Calculated properties

DFT-PBEsol predicts that HfZr5Fe8In2 (C2/m) has a cell volume per atom of 14.9 Å³ per atom.
DFT-PBEsol gives Ni3 Rh1 (Pm3̄m, cubic) a cell volume per atom of 11.3 Å³ per atom.
DFT (r2SCAN) predicts that As3 Cd4 Cs2 Rb2 Sb1 (I4mm, tetragonal) has a cell volume per atom of 32.3 Å³ per atom.
DFT-PBEsol predicts that Mg5 Sc3 (I4/mmm, tetragonal) has a cell volume per atom of 22.4 Å³ per atom.
MACE-MPA-0 (machine-learned potential) gives Ga3 Pt1 Sr1 (Cmcm, orthorhombic) a cell volume per atom of 21.0 Å³ per atom.
DFT (r2SCAN) predicts that LiNbO3-type MgTiO3 (R3c) has a cell volume per atom of 10.2 Å³ per atom. In the lab, MgTiO3 (R-3) shows a volume of 10.25 Å³/atom (diffraction).
HISS gives Ga1 Hf3 Mn2 Sb2 Zr1 (Amm2, orthorhombic) (remark: not the ground state; doubtful: it relaxed to a cell whose proportions differ from the given one's by over 8%) a cell volume per atom of 21.5 Å³ per atom.
PET-OMat-S (machine-learned potential) predicts that As4 Fe1 Mn8 Ni3 (P4̄3m, cubic) has a cell volume per atom of 12.1 Å³ per atom.
DFT (r2SCAN) predicts that As1 Rh1 Zr1 (P6̄2m, hexagonal) has a cell volume per atom of 16.6 Å³ per atom.
DFT-PBEsol gives In1 Pb1 Ru1 (Imma, orthorhombic) a cell volume per atom of 22.1 Å³ per atom.
DFT-PBEsol gives Ag1 As1 Ba1 Te3 (P2₁/m, monoclinic) a cell volume per atom of 29.8 Å³ per atom.
DFT (r2SCAN) predicts that Ag1 Fr1 S1 (Cmcm, orthorhombic) has a cell volume per atom of 35.7 Å³ per atom.